Computed values

Bi4Sb2Te9 [C2/m], sheet, 2 layers
functional: hybrid DFT (HSE06)
electron affinity (EA): 4.35 eV

YTaC2 [R-3m], (11-20) surface, 8.1 Å film
functional: DFT (LDA)
work function: 3.68 eV

AlCl3, nanosheet
functional: DFT (LDA)
electron affinity (EA): 2.78 eV

D022 NbAl3 [I4/mmm]
functional: PET-OMAD-S (machine-learned potential)
formation energy from the elements: -0.42 eV atom⁻¹

SrHfBi4Sb2 [P-4m2, No. 115]
functional: DFT (LDA)
formation energy from the elements: -0.23 eV atom⁻¹

Ni3IrSi4 [Pm], As substituting for Si (site 4 of 4), 1 in 16
functional: DFT-PBEsol
substitution energy E_sub: 0.78 eV

TiSn2Se6 [C2/m, No. 12]
functional: PBE+D3(BJ)
volume: 24.0 Å^3/atom

Ag3Na5O4 [I4/mmm, No. 139], neutral sodium-site vacancy (10-fold site), 24-atom cell, chemical potentials of the pure elements
functional: AM05
remark: doubtful: it includes the strain energy of another functional's geometry
defect formation enthalpy ΔHf: 1.88 eV

BaSi2(110) surface [I41/amd, No. 141], 8.3 Å slab
functional: revPBE
D(E) averaged from about 0.2 eV below to about 0.2 eV above EF: 0.506 states/eV per atom

gamma-Si3N4 [Fd-3m, No. 227]
functional: AM05
calculated widest DOS gap near the Fermi level EF: 3.217 eV
calculated highest occupied to lowest unoccupied eigenvalue gap: 3.217 eV
expt.: band gap 5.05 eV (γ, spinel)

GaAlAsP [I212121, No. 24]
functional: SevenNet-l3i5 (machine-learned potential)
speed of sound (shear waves, polycrystal): 3.032 km/s
θD from elastic constants: 358.9 K

InGaAl2O6 [R3], neutral Al vacancy (site 1 of 2), 40-atom cell, from the pure elements
functional: PET-OMat-S (machine-learned potential)
defect formation enthalpy ΔHf: 11.34 eV

SnPb3O4 [I4mm, No. 107], nanosheet, 1L
functional: rev-vdW-DF2
remark: doubtful
E_vac − E_VBM: 5.15 eV

TaWN2 [Pmc21, No. 26], carbon replacing nitrogen (next to 4 Ta and 2 W), C doping level: 6.25%
functional: DFT-PBE
a-axis lattice constant: 2.886 Å
lattice constant b: 5.842 Å
lattice parameter c: 5.059 Å
average distance from the dopant site to its 6 nearest neighbors: 2.221 Å
ΔV/V (per-atom volumes): 0.154 %

Ag5Pb2O6 [P-31m, No. 162], sodium replacing silver (3-fold site), on 1 of 10 sublattice sites
functional: rev-vdW-DF2
remark: doubtful: it includes the strain energy of another functional's geometry
substitution energy E_sub: -2.32 eV

PtAs2 [Pa-3, No. 205]
functional: DFT-PBEsol
a-axis lattice constant: 5.981 Å
D_calc: 10.71 g/cm3
mean nearest-neighbour (NN) spacing: 2.447 Å
average nearest-neighbor distance around Pt (CN = 6): 2.495 Å
expt.: a = 5.975 Å (cubic pyrite, powder X-ray diffraction refinement), density 10.6 g/cm³ (sperrylite, natural mineral)

PbSnTe2 [R-3m, No. 166], neutral lead self-interstitial, 28-atom supercell
functional: DFT-PBEsol
maximum host-atom displacement Δr_max: 3.265 Å

Ge7C [P3m1, No. 156], neutral germanium-site vacancy (site 7 of 7), 32-atom supercell
functional: DFT-PBEsol
D(E) averaged from about 0.4 eV below to about 0.4 eV above EF: 0.240 states/eV per atom

hcp Mg [P63/mmc, No. 194]
functional: DFT-PBEsol
a-axis lattice constant: 3.175 Å
lattice parameter c: 5.153 Å
D_calc: 1.794 g/cm3
mean nearest-neighbour (NN) spacing: 3.162 Å
average nearest-neighbor distance around Mg (CN = 12): 3.169 Å
expt.: a = 3.202, c = 5.208 Å (hcp, powder, 300 K, energy-dispersive synchrotron XRD), density 1.74 g/cm³ (HCP, 298 K)

LiSnCl3 [R3c, No. 161], neutral lithium self-interstitial, 30-atom cell, chemical potentials of the pure elements
functional: DFT-PBE
remark: doubtful
defect formation enthalpy ΔHf: -0.61 eV

Ta2SSe3 [R3m], sheet, 2 layers
functional: PBE+D3(BJ)
mean nearest-neighbour (NN) spacing: 2.536 Å
vertical height h between the lowest and highest atoms: 9.597 Å
average layer-to-layer distance: 6.227 Å

MnFeTe2(11-20) surface [P-3m1, No. 164], 4.1 Å slab
functional: DFT-PBE
work function: 4.92 eV

filled skutterudite LaFe4P12
functional: revPBE
remark: doubtful
D(E) averaged from about 0.4 eV below to about 0.4 eV above EF: 0.320 states/eV per atom

TiVCN(110) surface [P4/mmm, No. 123], 8.3 Å slab
functional: DFT-PBEsol
surface energy per unit area: 1.52 J m-2

LiAgO [P-42m, No. 111], neutral lithium-site vacancy, 24-atom cell, chemical potentials of the pure elements
functional: DFT-PBEsol
remark: doubtful: it includes the strain energy of another functional's geometry
defect formation enthalpy ΔHf: 3.11 eV

Hf2TiS6 [P-1, No. 2], vanadium replacing titanium, on 1 of 4 sublattice sites
functional: PBE+D3(BJ)
remark: doubtful
net spin magnetic moment per cell: 0.032 μ_B
maximum local spin moment: 0.031 μ_B

Ti2HfCN2 [I4/mmm, No. 139]
functional: DFT-PBE
D(E) averaged from about 0.4 eV below to about 0.4 eV above EF: 0.362 states/eV per atom

γ-Y2Si2O7 [P21/c]
functional: DFT-PBE
calculated smallest direct gap: 5.186 eV

Al, (110) film, about 7 Å thick, with Fe for the outermost Al
functional: DFT-PBEsol
magnetization M: 0.41 μB/atom

Mg3SSe2 [P-3m1, No. 164]
functional: DFT (LDA)
remark: doubtful: it includes the strain energy of another functional's geometry
formation energy from the elements: -1.31 eV atom⁻¹

ZrVN2 [P-3m1, No. 164], titanium replacing zirconium, (0001) biaxial strain ε∥ = -4.5% (ordered-cell indexing), 1 of 9 sublattice sites
functional: DFT-PBEsol
a-axis lattice constant: 2.804 Å
lattice parameter c: 5.629 Å
average distance from the dopant site to its 6 nearest neighbors: 2.221 Å
ΔV/V (per-atom volumes): -0.713 %

CdCl2, nanosheet
functional: rev-vdW-DF2
electron affinity (EA): 4.27 eV